Calculated properties

## Ge2 Ni1 Pt1 Ti2 (space group R3m), +1% uniaxial strain along [0001]
r2SCAN results
a-axis length: 4.081 Å
lattice parameter c: 20.31 Å
theoretical density: 8.412 g/cm^3
average nearest-neighbor distance ⟨d_NN⟩: 2.464 Å
shortest Ni–X distance (X in the first shell): 2.426 Å
longest Ni bond length in the first coordination shell: 2.487 Å

## MoTe2 (space group P-6m2), +1% biaxial strain in the (0001) plane
r2SCAN+rVV10 results
V/N: 28.8 Å³ per atom
expt.: unstrained MoTe2 (P63/mmc): volume 24.96 Å³/atom (diffraction)

## dhcp Pd (space group P63/mmc), -0.8% uniaxial strain along [11-20]
r2SCAN results
softest optical mode frequency at q = 0 (negative if unstable): 46.34 cm⁻¹

## PdSe2I6 (space group P-1), at 4 GPa
HSE06+D3 results
remark: without LO-TO splitting
maximum zone-center phonon frequency (no LO-TO splitting): 254 cm⁻¹

## Na1 O1 Tl1 (space group R-3m)
rev-vdW-DF2 results
remark: without LO-TO splitting
maximum zone-center phonon frequency (no LO-TO splitting): 364 cm⁻¹

## Mo4Ni3 (space group P6/mmm)
PET-OMat-S (machine-learned potential) results
remark: without LO-TO splitting
maximum zone-center phonon frequency (no LO-TO splitting): 367 cm⁻¹

## RbZnSbCl6 (space group P312)
r2SCAN results
E_form: -1.40 eV/atom

## Al1 B1 Ga2 P4 (space group R3m), on the lattice of Ga2AlBAs4
AM05 results
theoretical E_g^dir: 0.661 eV

## Br6 Rb1 Sc1 Zn1 (space group P312)
PBEsol results
VRH shear modulus G: 6.07 GPa
Hill Young's modulus E_H: 16.09 GPa
elastic stiffness c11: 32.20 GPa
elastic stiffness c12: 14.59 GPa
elastic stiffness c13: 10.63 GPa

## La1 Pd2 Sc1 (space group P4/mmm)
MACE-MPA-0 (machine-learned potential) results
softest optical mode frequency at q = 0 (negative if unstable): 56.61 cm⁻¹

## Ge4 Hf4 Ni1 Pt3 (space group R3m)
r2SCAN results
conduction-band effective mass: 1.11 m_e

## Hf2 Se2 Te4 Zr1 (space group P3m1), +1.6% uniaxial strain along [11-20]
r2SCAN+D3(BJ) results
remark: without LO-TO splitting
maximum zone-center phonon frequency (no LO-TO splitting): 236 cm⁻¹

## Ag3PS4 (space group Pmn21), +1% biaxial strain in the (001) plane
HSE06 results
theoretical E_g^dir: 2.196 eV
E_strain: 0.985 meV/atom
mean in-plane stress σ_∥ (positive = tensile): 0.718 GPa
expt.: unstrained Ag3PS4 (Pmn21): band gap 2.43 eV (powder, diffuse reflectance)

## MgYCu4 (space group F-43m), on the lattice of MgYCo4
PET-OMat-S (machine-learned potential) results
softest optical mode frequency at q = 0 (negative if unstable): 128.6 cm⁻¹

## As1 F5 N2 (space group Immm)
HSE06+D3(BJ) results
conduction-band effective mass: 1.36 m_e

## In2 O6 Ti1 Zn1 (space group R3), -4.5% uniaxial strain along [0001], other dimensions held
HSE06 results
theoretical electronic band gap: 4.03 eV

## TaRu2In (space group Fm-3m)
MACE-MPA-0 (machine-learned potential) results
V/N: 16.1 Å³ per atom

## Al1 Ga3 N2 Sb2 (space group Cmm2)
revTPSS results
remark: doubtful: it includes the strain energy of another functional's geometry
E_form: -0.01 eV/atom

## Ge1 Pb1 S2 (space group R-3m)
r2SCAN results
E_form: -0.39 eV/atom

## MgY2Ag (space group P4/mmm)
r2SCAN results
mean density of states in a window of roughly ±0.2 eV centred on E_F: 0.916 states/eV per atom
mean Fermi velocity ⟨v_F⟩: 3.333 10⁵ m/s
Drude plasma energy ħω_p averaged over directions: 3.674 eV
basal-plane Drude plasma energy ħω_p: 3.815 eV
Drude plasma frequency for light polarized along c: 3.375 eV
directionally averaged resistivity–mean free path product: 14.58 10⁻¹⁶ Ω m²

## Co1 Ni2 Sc3 (space group P4/mmm)
PBEsol results
V/N: 15.0 Å³ per atom

## Cd3 Hg1 S1 Te3 (space group P3m1), -0.5% uniaxial strain along [11-20]
SOGGA11-X results
theoretical electronic band gap: 2.09 eV

## Al5As2Sb3 (space group I-4m2), +1% biaxial strain in the (001) plane
r2SCANh results
theoretical E_g^dir: 1.565 eV

## Rb2BaThTe4 (space group P2/m)
r2SCAN+D3(BJ)-ATM+SOC results
V/N: 42.4 Å³ per atom